LaLuAl2O6 (space group P4/mmm), at 5 GPa
functional: DFT-PBEsol
remark: doubtful
hole effective mass m_h* harmonically averaged over directions: 0.836 m_0

Pb3Sn2S5 (space group C2/m)
functional: hybrid DFT (HSE06)
calculated lowest direct band-gap energy E_dir: 0.292 eV

MgBr2 (magnesium bromide) (space group R-3m)
functional: PET-MAD-S 1.6+D3(BJ) (machine-learned potential)
elastic stiffness coefficient c44: 5.64 GPa
ν_H: 0.241

LiBGeO4 (space group I-4)
functional: DFT (r2SCAN)
remark: doubtful: it includes the strain energy of another functional's geometry
heat of formation: -2.23 eV per atom

Nb (niobium) (space group Im-3m)
functional: GFN1-xTB (tight binding)
longitudinal acoustic velocity (polycrystalline average): 4.250 km/s
transverse elastic wave velocity in the polycrystal: 2.046 km/s
Debye characteristic temperature from elastic data: 256.4 K
experiment: longitudinal speed of sound 5.03 km/s (ultrasonic), transverse speed of sound 2092 m/s (293 K), Debye temperature 275 K (compiled low-temperature limit)

HfSnSi2O8 (space group P2), -1% biaxial strain in the (010) plane
functional: DFT (r2SCAN)
CBM effective mass: 0.50 m_0

ordered MoS0.5Se1.5 (space group P-3m1), P-3m1 order with 20% unlike pairs
functional: PET-OMat-S+D3(BJ) (machine-learned potential)
relative energy vs. P3m1 ordering: -0.274 meV/atom

In3GaAlP5 (space group Imm2)
functional: AM05
CBM effective mass: 0.12 m_0

hcp Ru (space group P63/mmc), -0.5% biaxial strain in the (0001) plane
functional: DFT-PBEsol
mean density of states in a window of roughly ±0.2 eV centred on E_F: 0.763 states/eV per atom
mean magnitude of the group velocity on the Fermi surface: 7.057 10⁵ m/s
strain energy E_s: 1.728 meV/atom
mean in-plane stress σ_∥ (positive = tensile): -3.687 GPa

ordered AlAs0.5Sb0.5 (space group R3m)
functional: DFT-PBE
heat of formation: -0.31 eV per atom

ThMoB4 (space group Cmmm)
functional: DFT (r2SCAN)
Debye characteristic temperature from elastic data: 673.3 K

ordered CoGa0.5Al0.5 (space group P4/mmm), +1.6% biaxial strain in the (100) plane
functional: PET-MAD-S 1.6 (machine-learned potential)
min. optical phonon freq. at Γ (imag. as negative): 187.5 cm⁻¹

WO3 (tungsten(VI) oxide) (space group Pm-3m), +0.5% biaxial strain in the (001) plane
functional: PET-OMat-S (machine-learned potential)
min. optical phonon freq. at Γ (imag. as negative): -28.36 cm⁻¹

ScAlN2 (space group Cm), -0.5% biaxial strain in the (010) plane
functional: SCAN
hole effective mass m_h* harmonically averaged over directions: 2.843 m_0

CdCl2-type nickel(II) chloride, +1% biaxial strain in the (0001) plane
functional: rev-vdW-DF2
maximum local spin moment: 1.426 Bohr magnetons
strain energy E_s: 1.105 meV/atom
mean in-plane stress σ_∥ (positive = tensile): 1.173 GPa
experiment: unstrained NiCl2 (R-3m): ordered moment 2.11 μB (for Ni)

TaW2Mo3C6 (space group P3m1), +1.5% biaxial strain in the (0001) plane, other dimensions held
functional: DFT (r2SCAN)
mean NN distance: 2.215 angstrom
shortest Ta–neighbor distance in the first coordination shell: 2.284 angstrom
longest Ta–neighbour distance in the first coordination sphere: 2.287 angstrom